DFT results

We ran SevenNet-l3i5 (machine-learned potential) on TiTa2W in P4/mmm, tetragonal and found that its elastic constant C44 is 32.44 GPa, its Poisson's ratio (Hill average) is 0.409, its longitudinal speed of sound in a polycrystal is 3.996 km/s, its transverse speed of sound in a polycrystal is 1.565 km/s and its elastic Debye temperature is 204.4 K.
When YZnNS in R-3m, rhombohedral is calculated with PET-OMAD-S+D3(BJ) (machine-learned potential), the elastic constant C44 is 9.67 GPa and the Poisson's ratio (Hill average) is 0.330.
When BaAuNiGa in R3m, rhombohedral is calculated with MACE-MPA-0 (machine-learned potential), the elastic constant C44 is 6.89 GPa, the Poisson's ratio (Hill average) is 0.408, the longitudinal speed of sound in a polycrystal is 2.884 km/s, the transverse speed of sound in a polycrystal is 1.136 km/s and the elastic Debye temperature is 131.7 K.
When Rh2ZnIn in P4/mmm, tetragonal is calculated with PET-MAD-S 1.6 (machine-learned potential), the elastic constant C44 is 90.10 GPa, the Poisson's ratio (Hill average) is 0.280, the longitudinal speed of sound in a polycrystal is 5.011 km/s, the transverse speed of sound in a polycrystal is 2.769 km/s and the elastic Debye temperature is 373.6 K.
We ran PET-MAD-S 1.6 (machine-learned potential) on KMg4As3 in R-3m, rhombohedral and found that its elastic constant C44 is 24.37 GPa, its Poisson's ratio (Hill average) is 0.199, its longitudinal speed of sound in a polycrystal is 4.814 km/s, its transverse speed of sound in a polycrystal is 2.950 km/s and its elastic Debye temperature is 331.2 K.
When Mg2Sc3Ag in P4/mmm, tetragonal is calculated with PET-OMat-S (machine-learned potential), the elastic constant C44 is 43.32 GPa, the Poisson's ratio (Hill average) is 0.302, the longitudinal speed of sound in a polycrystal is 4.886 km/s, the transverse speed of sound in a polycrystal is 2.602 km/s and the elastic Debye temperature is 308.3 K.
We ran PBEsol on Rh2CuAl4 in P4/mmm, tetragonal and found that its elastic constant C44 is 74.63 GPa, its Poisson's ratio (Hill average) is 0.342, its longitudinal speed of sound in a polycrystal is 6.041 km/s, its transverse speed of sound in a polycrystal is 2.959 km/s and its elastic Debye temperature is 405.7 K.
We ran Stillinger-Weber (force field) on Zn5SeTe4 in R3m and found that its elastic constant C44 is 22.63 GPa, its Poisson's ratio (Hill average) is 0.324, its longitudinal speed of sound in a polycrystal is 4.084 km/s, its transverse speed of sound in a polycrystal is 2.084 km/s and its elastic Debye temperature is 231.2 K.
We ran r2SCAN on SnPbSi6 in P-42m, tetragonal and found that its elastic constant C44 is 58.60 GPa, its Poisson's ratio (Hill average) is 0.232, its longitudinal speed of sound in a polycrystal is 5.676 km/s, its transverse speed of sound in a polycrystal is 3.353 km/s and its elastic Debye temperature is 384.4 K.
We ran N12 on CoSnSi in F-43m, cubic and found that its elastic constant C44 is 36.50 GPa, its Poisson's ratio (Hill average) is 0.365, its longitudinal speed of sound in a polycrystal is 5.240 km/s, its transverse speed of sound in a polycrystal is 2.416 km/s and its elastic Debye temperature is 324.1 K.
We ran PET-MAD-S 1.6 (machine-learned potential) on CaHfV2O8 in I-4m2, tetragonal and found that its elastic constant C44 is 52.62 GPa, its Poisson's ratio (Hill average) is 0.321, its longitudinal speed of sound in a polycrystal is 6.808 km/s, its transverse speed of sound in a polycrystal is 3.499 km/s and its elastic Debye temperature is 503.4 K.
When Pb3Sc4O9 in R-3, rhombohedral is calculated with MACE-MPA-0 (machine-learned potential), the elastic constant C44 is 41.88 GPa, the Poisson's ratio (Hill average) is 0.304, the longitudinal speed of sound in a polycrystal is 5.357 km/s, the transverse speed of sound in a polycrystal is 2.844 km/s and the elastic Debye temperature is 390.4 K.
We ran PET-OMat-S (machine-learned potential) on BeGeSb2 in I-42d, tetragonal and found that its elastic constant C44 is 40.12 GPa, its Poisson's ratio (Hill average) is 0.239, its longitudinal speed of sound in a polycrystal is 4.299 km/s, its transverse speed of sound in a polycrystal is 2.518 km/s and its elastic Debye temperature is 280.4 K.
We ran SevenNet-l3i5 (machine-learned potential) on CaSc2Au3 in P4/mmm, tetragonal and found that its elastic constant C44 is 25.07 GPa, its Poisson's ratio (Hill average) is 0.366, its longitudinal speed of sound in a polycrystal is 3.488 km/s, its transverse speed of sound in a polycrystal is 1.604 km/s and its elastic Debye temperature is 194.3 K.
We ran PET-OMat-S (machine-learned potential) on Sr3V2O6 in I4/mmm, tetragonal and found that its elastic constant C44 is 41.92 GPa, its Poisson's ratio (Hill average) is 0.354, its longitudinal speed of sound in a polycrystal is 5.618 km/s, its transverse speed of sound in a polycrystal is 2.671 km/s and its elastic Debye temperature is 366.3 K.
We ran PBEsol on Te (tellurium) in P3121, trigonal and found that its elastic constant C44 is 45.58 GPa, its Poisson's ratio (Hill average) is 0.236, its longitudinal speed of sound in a polycrystal is 3.203 km/s, its transverse speed of sound in a polycrystal is 1.883 km/s and its elastic Debye temperature is 195.7 K. Experiment gives it a C44 of 30.94 GPa (trigonal, single crystal, 298 K), a Poisson's ratio of 0.33 (hexagonal), a longitudinal speed of sound of 2610 m/s, a transverse speed of sound of 1.41 km/s (polycrystal, 98% dense, ultrasonic pulse-echo) and a Debye temperature of 153 K (low-temperature value).
We ran PBEsol on PbAg2Se2 in P-3m1, trigonal and found that its elastic constant C44 is 21.15 GPa, its Poisson's ratio (Hill average) is 0.366, its longitudinal speed of sound in a polycrystal is 3.252 km/s, its transverse speed of sound in a polycrystal is 1.494 km/s and its elastic Debye temperature is 174.7 K.
We ran r2SCAN on CsRb2CeCl6 in R3, rhombohedral and found that its elastic constant C44 is 5.25 GPa, its largest spin moment on one atom is 0.995 μB, its Poisson's ratio (Hill average) is 0.364, its longitudinal speed of sound in a polycrystal is 2.631 km/s, its transverse speed of sound in a polycrystal is 1.218 km/s and its elastic Debye temperature is 119.6 K.
When Na2TlBiBr6 in R3, rhombohedral is calculated with PET-OMat-S (machine-learned potential), the elastic constant C44 is 6.05 GPa, the highest zone-centre vibration of the computed cell is 152.4 cm⁻¹, the Poisson's ratio (Hill average) is 0.341, the longitudinal speed of sound in a polycrystal is 2.220 km/s, the transverse speed of sound in a polycrystal is 1.090 km/s and the elastic Debye temperature is 110.7 K.
We ran MACE-MPA-0 (machine-learned potential) on LaTaSbO in P4/nmm, tetragonal and found that its elastic constant C44 is 63.73 GPa, its Poisson's ratio (Hill average) is 0.304, its longitudinal speed of sound in a polycrystal is 4.313 km/s, its transverse speed of sound in a polycrystal is 2.287 km/s and its elastic Debye temperature is 275.4 K.
When ordered In0.75Ga0.25 in Pm-3m, cubic is calculated with optPBE-vdW, the elastic constant C44 is 7.23 GPa, the Poisson's ratio (Hill average) is 0.434, the longitudinal speed of sound in a polycrystal is 2.427 km/s, the transverse speed of sound in a polycrystal is 0.826 km/s and the elastic Debye temperature is 93.99 K.
When Ba2MnZn2Sb2O2 in I4/mmm, tetragonal is calculated with PET-OMat-S (machine-learned potential), the elastic constant C44 is 25.39 GPa, the Poisson's ratio (Hill average) is 0.273, the longitudinal speed of sound in a polycrystal is 3.780 km/s, the transverse speed of sound in a polycrystal is 2.113 km/s and the elastic Debye temperature is 248.8 K.
When CsBiIn2Br6 in R3, rhombohedral is calculated with PET-OMat-S (machine-learned potential), the elastic constant C44 is 3.61 GPa and the Poisson's ratio (Hill average) is 0.416.
When SrPtSi3 in I4mm, tetragonal is calculated with PET-OMAD-S (machine-learned potential), the elastic constant C44 is 57.89 GPa, the Poisson's ratio (Hill average) is 0.290, the longitudinal speed of sound in a polycrystal is 4.939 km/s, the transverse speed of sound in a polycrystal is 2.684 km/s and the elastic Debye temperature is 339.2 K. In experiments on it, the Debye temperature is 343 K (polycrystal, calorimetric, low-temperature heat capacity).
We ran PET-MAD-S 1.6 (machine-learned potential) on RbBaF3 in R3c, rhombohedral and found that its elastic constant C44 is 12.76 GPa, its Poisson's ratio (Hill average) is 0.341, its longitudinal speed of sound in a polycrystal is 3.346 km/s, its transverse speed of sound in a polycrystal is 1.643 km/s and its elastic Debye temperature is 191.8 K.
When KMg2Cd2As3 in R-3m is calculated with PBEsol, the elastic constant C44 is 20.13 GPa, the Poisson's ratio (Hill average) is 0.236, the longitudinal speed of sound in a polycrystal is 3.983 km/s, the transverse speed of sound in a polycrystal is 2.342 km/s and the elastic Debye temperature is 264.0 K.
We ran PET-OMat-S (machine-learned potential) on EuLaPd2Sb2 in P-3m1, trigonal and found that its elastic constant C44 is 27.15 GPa, its Poisson's ratio (Hill average) is 0.323, its longitudinal speed of sound in a polycrystal is 3.483 km/s, its transverse speed of sound in a polycrystal is 1.780 km/s and its elastic Debye temperature is 201.3 K.
We ran PET-OMAD-S (machine-learned potential) on Ag4Pt2GaSi in P-6m2, hexagonal and found that its elastic constant C44 is 43.58 GPa, its Poisson's ratio (Hill average) is 0.388, its longitudinal speed of sound in a polycrystal is 3.889 km/s, its transverse speed of sound in a polycrystal is 1.665 km/s and its elastic Debye temperature is 218.9 K.
When Sr3AsClBr2 in P4/mmm, tetragonal is calculated with PET-MAD-S 1.6 (machine-learned potential), the elastic constant C44 is 13.23 GPa, the Poisson's ratio (Hill average) is 0.237, the longitudinal speed of sound in a polycrystal is 3.976 km/s, the transverse speed of sound in a polycrystal is 2.334 km/s and the elastic Debye temperature is 237.8 K.
We ran PET-OMat-S (machine-learned potential) on ordered Ta0.5Nb0.5W3 in P4/mmm, tetragonal and found that its elastic constant C44 is 98.19 GPa, its Poisson's ratio (Hill average) is 0.322, its longitudinal speed of sound in a polycrystal is 4.875 km/s, its transverse speed of sound in a polycrystal is 2.497 km/s and its elastic Debye temperature is 326.4 K.
When In2Ga3As3P2 in R3m, rhombohedral is calculated with PET-OMat-S (machine-learned potential), the elastic constant C44 is 30.46 GPa, the Poisson's ratio (Hill average) is 0.256, the Vickers hardness (empirical estimate) is 5.087 GPa, the longitudinal speed of sound in a polycrystal is 4.609 km/s, the transverse speed of sound in a polycrystal is 2.638 km/s and the elastic Debye temperature is 298.9 K.
We ran PET-OMat-S (machine-learned potential) on In4NPAs2 in I-4, tetragonal and found that its elastic constant C44 is 41.08 GPa, its Poisson's ratio (Hill average) is 0.289, its Vickers hardness (empirical estimate) is 4.600 GPa, its longitudinal speed of sound in a polycrystal is 4.328 km/s, its transverse speed of sound in a polycrystal is 2.356 km/s and its elastic Debye temperature is 268.5 K.